Computed values

With HSE06, we obtain for Ta₂VC₃ (P4/mmm) a calculated band-gap energy of 0.00 eV.

With OFR2, we obtain for CoPt (Pmma) (remark: not the ground state) an electronic density of states near the Fermi level (within about 0.4 eV) of 1.114 states/eV per atom and a maximum local spin moment of 1.999 μB. As measured, CoPt (P4/mmm) has an ordered moment of 1.7 μB (powder, for Co, neutron diffraction).